First-principles data

## B3 aluminum phosphide
PBE0@PBE results
calculated largest eigenvalue gap in the neighborhood of the Fermi level: 2.947 eV
calculated electronic gap between occupied and empty levels: 2.947 eV
experimental value: band gap = 2.45 eV (300 K)

## alpha-gallium oxide (R-3c, #167)
HSE06@PBE results
calculated largest eigenvalue gap in the neighborhood of the Fermi level: 4.439 eV
calculated electronic gap between occupied and empty levels: 4.439 eV
experimental value: band gap = 5.1 eV (α, corundum)

## W2MoS4Se2, point defect v_{S}^0 (site 2 of 4) in a sheet, 27-atom supercell
DFT (PBEsol) results
calculated largest eigenvalue gap in the neighborhood of the Fermi level: 1.232 eV
calculated electronic gap between occupied and empty levels: 1.232 eV

## lithium silver oxide LiAg3O2 (Ibam, #72), point defect Cd_{Li}, substitution level 1/4
mBJ results
calculated largest eigenvalue gap in the neighborhood of the Fermi level: 0.851 eV
calculated electronic gap between occupied and empty levels: 0.000 eV

## WSSe, point defect v_{Se}^0 (site 3 of 3) in a sheet, 27-atom supercell
DFT (PBEsol) results
calculated largest eigenvalue gap in the neighborhood of the Fermi level: 1.136 eV
calculated electronic gap between occupied and empty levels: 1.136 eV

## NaSbTe2 (R-3m, #166)
vdW-DF-C09 results
calculated largest eigenvalue gap in the neighborhood of the Fermi level: 0.789 eV
calculated electronic gap between occupied and empty levels: 0.789 eV
experimental value: NaSbTe2 (alloy, Fm-3m): band gap = 0.47 eV

## SnS2 (I41/amd), P substituting for S, 1 in 16
HSE06@PBE results
calculated largest eigenvalue gap in the neighborhood of the Fermi level: 0.771 eV
calculated electronic gap between occupied and empty levels: 0.771 eV
cell spin magnetic moment: 0.999 μ_B
largest local spin magnetic moment μ_spin: 0.244 μ_B
experimental value: SnS2 (P-3m1): band gap = 2.28 eV (single crystal, p-type, halogen-free vapor transport, 5% excess sulfur)

## potassium lithium niobium oxide KLiNb2O6 (P1, #1)
HSE06@PBE results
calculated largest eigenvalue gap in the neighborhood of the Fermi level: 5.974 eV
calculated electronic gap between occupied and empty levels: 5.974 eV